Simulation summary

- Ni2BaAs2O8 (space group R-3): CHGNet 0.3.0 (machine-learned potential) volume 14 Å³/atom; vs lab value: volume 12.82 Å³/atom (diffraction)
- CdPbTe2 (space group I4/mcm), at 3 GPa: r²SCAN theoretical smallest direct gap 0.585 eV
- germanium telluride (space group F-43m): PET-OMAD-S (machine-learned potential) energy relative to the R3m structure 344.0 meV/atom
- Mo2Ta2Ge3Si5 (space group Amm2): GGA-PBE energy of formation -0.3 eV/atom
- T2-Al2MgC2, ε_biax = +1.2% in the (0001) plane: GGA-PBE volume 12 Å³/atom; vs lab value: unstrained Al2MgC2 (P-3m1): volume 11.49 Å³/atom (298 K, diffraction)
- GeSi2O6 (space group C2): mBJ theoretical band gap 6.9 eV
- Zn4Cd3MgO8 (space group P3m1): MACE-MPA-0 (machine-learned potential) lowest optical phonon at the zone centre (negative if imaginary) 26.62 cm⁻¹
- calcium carbonate (space group Pnma), uniaxial ε_[001] = +2%, ε_⊥ = 0: GGA-PBE (remark: doubtful) hole mass (harmonic mean over directions) 2.886 m_e
- BN (space group P-6m2), started as WC type: LDA (VWN) density of states within about 0.2 eV of the Fermi level 0.218 states/eV per atom, mean Fermi velocity 8.631 10⁵ m/s
- IrAsI, sheet, under an in-plane biaxial strain of -3%: GGA-PBE density of states within about 0.2 eV of the Fermi level 0.854 states/eV per atom
- In12Ni4Ba (space group Im-3): GGA-PBE largest spin moment on one atom 0.000 μB
- Co3IrGeSi3 (space group R3), at 10 GPa: GGA-PBEsol (remark: without LO-TO splitting) top optical phonon 438 cm-1
- ordered Hf0.5Ti0.5S2 (space group P2/m), under +0.75% shear between [010] and [001]: PBE+D3(BJ) lowest optical phonon at the zone centre (negative if imaginary) -76.67 cm⁻¹
- fcc silver: GGA-PBEsol Poisson's ratio (Hill average) 0.364, longitudinal speed of sound in a polycrystal 3.935 km/s, transverse speed of sound in a polycrystal 1.819 km/s, elastic Debye temperature 239.0 K; vs lab value: Poisson's ratio 0.37 (fcc, 298 K), longitudinal speed of sound 3.6 km/s (isotropic), transverse speed of sound 1590 m/s (from measured elastic properties), Debye temperature 220 K (approximate, rounded value)
- TaNbFe4In2 (space group R-3m), on the lattice of TaNbFe4Al2: GGA-PBE mean distance to the nearest neighbour 2.557 Å, mean distance from the In site to its 8 nearest neighbours 2.558 Å
- Ni3PtSiGe3 (space group Pm): GGA-PBEsol lattice constant a 5.360 Å, lattice constant b 3.475 Å, lattice constant c 5.840 Å, density 9.420 g/cm³, mean distance to the nearest neighbour 2.353 Å, β of the conventional cell 90.07 °